Simulation summary

Calculations on cubic Ru$_2$ZrSi in Fm$\bar{3}$m with r²SCAN yield a mean atomic volume of 14.7 A^3/atom.

With r²SCAN+rVV10, we obtain for zinc-blende ScP a heat of formation of -1.13 eV atom⁻¹. Measurements on ScP (Fm-3m) find a formation enthalpy of -343 kJ/mol, or -1.78 eV/atom (298 K, Knudsen effusion at 1767-2209 K).